Simulation summary

Compound & Symmetry & Case & Functional & Rigidity modulus [GPa] & Elastic modulus [GPa] & lab value \\
\hline
monoclinic SbC₂F₃ & Pm & - & r2SCAN+rVV10 & 31 & 77 & - \\
cubic MoN & Pm3̄m & - & DFT (PBE) & 193 & 481 & MoN (P63mc): shear modulus = 190 GPa (ultrasonic sound velocities) \\
hexagonal GdHfRe₄ & P6₃mc & - & r2SCAN meta-GGA & 54 & 151 & - \\
orthorhombic In₂Ti₃TeO₁₂ & Cmm2 & - & r2SCAN meta-GGA & 91 & 238 & - \\
tetragonal ZrMnSiH & P4/nmm & - & DFT (PBE) & 90 & 227 & - \\
CaCuO2 & P4/mmm & - & r2SCAN+rVV10 & 78.3 & 199 & - \\
open-framework Si (Si24) & - & - & r2SCAN+rVV10 & 52 & 129 & Si (Fd-3m): shear modulus = 66.6 GPa (isotropic aggregate from single-crystal elastic constants); Si (phase not stated): Young's modulus = 165 GPa (melt-infiltrated phase in SiC/SiC composite matrix, nanoindentation) \\
monoclinic Li₂MnF₅ & C2/c & - & r2SCAN+rVV10 & 29 & 75 & - \\
cubic YNi₅ & F4̄3m & ISPIN = 1 & DFT (PBE) & 55 & 146 & - \\
hexagonal CaZnPb & P6₃mc & - & r2SCAN meta-GGA & 35 & 84 & - \\
FeB-type HfSi & - & - & r2SCAN meta-GGA & 104 & 255 & - \\
tetragonal GdFe₂Si₂ & I4/mmm & - & r2SCAN+rVV10 & 76.1 & 191 & - \\
V2ZnB2 & P-6m2 & - & DFT (PBE) & 115 & 279 & - \\
orthorhombic RhSiP & Pmn2₁ & - & r2SCAN meta-GGA & 101.1 & 254 & - \\
trigonal LaBiCu₂Se₄ & P3m1 & - & r2SCAN meta-GGA & 24 & 63 & - \\
hexagonal TiVGeC & P6₃mc & - & r2SCAN meta-GGA & 111 & 276 & - \\